First-principles data

[hybrid DFT (HSE06)] Hf₂ZrVN₄ in P4mm, No. 99 (remark: not the ground state): net magnetic moment = 0.30 μB/atom
[DFT-PBEsol] D022 VPt₃ in I4/mmm, No. 139, +1.5% uniaxial strain along [110]: net magnetic moment = 0.10 μB/atom; vs experiment: unstrained VPt3 (I4/mmm): saturation moment per atom 0.025 μB (4.2 K, high-field magnetization to 150 kOe)
[DFT (r2SCAN)] Ca₂Pt₂CoNiP₄ in C222, No. 21: net magnetic moment = 0.18 μB/atom
[LAK] cubic perovskite SrNiO₃ (remark: doubtful): net magnetic moment = 0.18 μB/atom
[DFT-PBEsol] Cu₂FeCl₄ in I4̄2m, No. 121: net magnetic moment = 0.00 μB/atom
[hybrid DFT (HSE06)] VAu5 in Amm2: net magnetic moment = 0.49 μB/atom
[AM05] ReMo₂Mn in F4̄3m, No. 216 (remark: not the ground state): net magnetic moment = 0.50 μB/atom
[r2SCAN+rVV10] Ni3Co2Cu in P-3m1: net magnetic moment = 0.99 μB/atom
[AM05] Pt₁₀CuNi in Imm2, No. 44: net magnetic moment = 0.00 μB/atom
[HSE06+D3(BJ)] ScVO2Br2 in Pmm2: net magnetic moment = 0.33 μB/atom
[DFT (r2SCAN)] Mn₂CoZn in P4mm, No. 99, at 2.5 GPa: net magnetic moment = 2.16 μB/atom
[optB88-vdW] IrNiCu in P3m1, No. 156: net magnetic moment = 0.21 μB/atom
[r2SCAN+rVV10] MnVF₆ in R3̄, No. 148: net magnetic moment = 0.75 μB/atom
[hybrid DFT (HSE06)] ScVF6 in Fm-3m: net magnetic moment = 0.25 μB/atom
[hybrid DFT (HSE06)] MnFe₂Co₃ in P4/mmm, No. 123: net magnetic moment = 2.38 μB/atom
[DFT (LDA)] La₂InFeO₆ in R3̄, No. 148 (remark: not the ground state): net magnetic moment = 0.50 μB/atom
[DFT-PBEsol] L12 PtNi₃ in Pm3̄m, No. 221, +1.5% biaxial strain in the (001) plane, other dimensions held: net magnetic moment = 0.62 μB/atom; vs experiment: unstrained PtNi3 (Cu3Au type, Pm-3m): saturation moment per atom 0.415 μB (0 K, ordered state)
[DFT (LDA)] Cs2KCuF6 in Fm-3m: net magnetic moment = 0.20 μB/atom
[PBEsol+U+SOC] rutile MoO₂ in P4₂/mnm, No. 136: net magnetic moment = 0.66 μB/atom
[DFT-PBEsol] Na2MnSnS4 in I-4, +1% biaxial strain in the (001) plane (remark: doubtful: it relaxed to a cell whose proportions differ from the given one's by over 8%): net magnetic moment = 0.00 μB/atom
[SCAN+rVV10] Zr₃FeO in Pm3̄m, No. 221 (remark: not the ground state): net magnetic moment = 0.43 μB/atom
[rMS-RPBEl] Y₂MnV₃Al₄C₂ in Fmmm, No. 69 (remark: not the ground state): net magnetic moment = 0.32 μB/atom
[r2SCAN+rVV10] Ni₂CoIn₃ in Cmmm, No. 65, on the lattice of Ni2AuIn3: net magnetic moment = 0.38 μB/atom
[DFT-PBEsol] HfVSi₂O₇ in C2, No. 5, at 3 GPa: net magnetic moment = 0.27 μB/atom
[WC+U] NiSnF6 in R-3, at 5 GPa: net magnetic moment = 0.25 μB/atom
[optB88-vdW] CoMoF₆ in R3̄, No. 148 (remark: not the ground state): net magnetic moment = 0.34 μB/atom
[r2SCAN+rVV10] TiRh₂NiB in P4/mmm, No. 123: net magnetic moment = 0.18 μB/atom
[hybrid DFT (HSE06)] LaCo₂In₂B in P4/mmm, No. 123: net magnetic moment = 0.44 μB/atom
[PBEsol+SOC] CeCuGe in P6₃/mmc, No. 194: net magnetic moment = 0.29 μB/atom; vs experiment: saturation moment per atom 0.4 μB (powder, 4.2 K, magnetization to 35 T extrapolated to zero field)
[DFT-PBEsol] TiN in P6̄m2, No. 187, on the lattice of MoN: net magnetic moment = 0.28 μB/atom
[rMS-RPBEl] BaRuFeO₆ in P312, No. 149: net magnetic moment = 0.22 μB/atom
[optB88-vdW] CoCu5 in P4/mmm, +2.25% uniaxial strain along [001], other dimensions held: net magnetic moment = 0.27 μB/atom